VP2O7 (Fdd2) by r²SCAN → volume 12.8 Å^3/atom; vs experiment: VP2O7 (P21): volume = 12.38 Å³/atom (diffraction)